Simulation summary

r2SCAN meta-GGA predicts that Sr2Sc2O5 (space group P4/mmm) (-3% uniaxial strain along [100], other dimensions held) (remark: doubtful) has a hole conductivity effective mass (directional harmonic mean) of 1.156 mₑ. PET-OMat-S+D3(BJ) (machine-learned potential) predicts that Sn2Ca4S3O5 (space group Pm) ((001) biaxial strain, ε = -1%) has a volume of 17 A^3/atom. PBEsol+DMFT gives InRh6Ir (space group P4/mmm) (+3% uniaxial strain parallel to [001]) a largest long-lived d-shell local moment in the paramagnetic state of 0.116 μB, an instantaneous d-shell moment (maximum over sites) of 1.316 μB and a quasiparticle mass renormalisation of 1.177. BEEF-vdW predicts that Ni3Tl2Se4 (space group Fmmm) (applied [010]–[100] shear of +2.4%) has a strain-induced change in total energy of 0.492 meV/atom and a σ_shear of 0.277 GPa. HSE06 hybrid DFT gives Al2Ta (space group P6422) a volume of 17 A^3/atom. rev-vdW-DF2 predicts that GaIn2TeSe2 (space group Cm) has a volume of 30 A^3/atom. r2SCAN+rVV10 gives ReTe2Cl12 (space group P-1) (+1.2% uniaxial strain along [001]) a maximum first-shell Re–neighbour separation r_max of 2.362 Å and an average Poisson strain of -0.263 %. PET-OMat-S (machine-learned potential) predicts that Mn4CuAl5 (space group P4/mmm) has an elastic tensor component C44 of 110.0 GPa, a Poisson's ratio (Voigt–Reuss–Hill average) of 0.261, a longitudinal sound speed in the polycrystalline material of 6.784 km s⁻¹, an isotropic aggregate V_S of 3.859 km s⁻¹ and a Debye temperature derived from elastic moduli of 539.5 K. r2SCAN+D3(BJ)-ATM predicts that SnNaScS4 (space group Imma) has an electron effective mass of 0.26 mₑ. r2SCAN meta-GGA predicts that Te (space group Pm-3m) (at 6 GPa) has a volume of 30 A^3/atom. In the lab, Te (P3121) at ambient pressure shows a volume of 34.00 Å³/atom (diffraction). GGA-PBEsol predicts that V2Hf3C4N (space group R3m) has a ΔH_f of -0.9 eV per atom. optB88-vdW predicts that zinc-blende GaSb (space group F-43m) has a volume of 30 A^3/atom. HSE03 predicts that Fe3Ni7 (space group C2/m) (+4.5% biaxial strain in the (001) plane, other dimensions held) has a theoretical bandgap energy of 0.0 eV. HSE06 hybrid DFT gives CV2 (space group P-3m1) (-2.4% uniaxial strain parallel to [0001]) a theoretical bandgap energy of 0.0 eV. Experimentally, unstrained VC0.5 (alloy, orthorhombic, Pbcn) has a band gap of 0 eV (a metal, no gap). DFT-LDA gives ZrPtSe3Te (space group Pm) (+0.75% uniaxial strain parallel to [001]) an electronic density of states near the Fermi level (within about 0.2 eV) of 0.208 states/eV per atom. BEEF-vdW gives PdAu5Ag4 (space group P2/m) (remark: doubtful: it includes the strain energy of another functional's geometry) a ΔH_f of -0.1 eV per atom. GGA-PBEsol predicts that Pt5Cr (space group P4/mmm) has a calculated density of 19.79 g cm⁻³, a mean NN distance of 2.655 Å, an a-axis length of 2.708 Å, a length of lattice vector c of 11.75 Å and an avg. NN distance at the Pt site (12 neighbors) of 2.749 Å. r2SCAN meta-GGA gives CdPd2 (space group C2/m) an avg. NN distance at the Cd site (12 neighbors) of 2.860 Å. GGA-PBEsol gives Ga5Ni2RhRu2 (space group R-3m) (-0.5% uniaxial strain parallel to [0001]) a volume of 13 A^3/atom. HSE06 hybrid DFT gives NiPt7 (space group Fm-3m) (spin-restricted) a theoretical bandgap energy of 0.0 eV. r2SCAN meta-GGA gives KSc2NbO6 (space group C2/m) (remark: doubtful) a hole conductivity effective mass (directional harmonic mean) of 2.408 mₑ. TM predicts that ZnTiN2 (space group I41/amd) has an electronic density of states near the Fermi level (within about 0.2 eV) of 0.068 states/eV per atom. DFT-LDA predicts that ZnGeH6 (space group R-3) has a theoretical bandgap energy of 0.0 eV. r2SCAN+rVV10 predicts that CaSrS2O8 (space group R-3) has an electron effective mass of 0.48 mₑ. GGA-PBEsol predicts that CrCsTe2 (space group R3m) (at a pressure of 2 GPa) has a largest on-site spin moment of 3.031 μB, a magnetocrystalline anisotropy energy (positive for an easy axis) of 0.075 meV/atom, a MAE density (easy axis if positive) of 0.407 MJ/m³ and a μ_orb of the most magnetic element of 0.039 μB. GW (G₀W₀@PBE) gives half-Heusler BiNiY ((001) biaxial strain, ε = -1%) a theoretical direct gap E_g,dir of 0.928 eV. DFT-LDA predicts that AgNCO (space group P21/m) has a theoretical bandgap energy of 3.0 eV. rev-vdW-DF2 predicts that ZnSnSe2 (space group P3m1) has a volume of 28 A^3/atom. DFT-LDA predicts that Zn2Cu4SiGeS8 (space group Amm2) (remark: doubtful: it includes the strain energy of another functional's geometry) has a ΔH_f of -0.6 eV per atom. HSE06+D3 predicts that C20H16Br2 (space group P-1) ((001) biaxial strain, ε = +0.75%) has a theoretical bandgap energy of 4.3 eV. r2SCAN meta-GGA predicts that Cd2Hg4Se3S3 (space group P1) (+2% biaxial strain in the (010) plane) has a strain-induced change in total energy of 5.063 meV/atom and a mean in-plane stress (negative in compression) of 1.524 GPa. GGA-PBEsol predicts that VNb8 (space group I4/mmm) (-0.8% uniaxial strain parallel to [001]) has an electronic density of states near the Fermi level (within about 0.2 eV) of 1.459 states/eV per atom, a strain-induced change in total energy of 0.627 meV/atom and a σ_uniaxial (tensile > 0) of -1.395 GPa.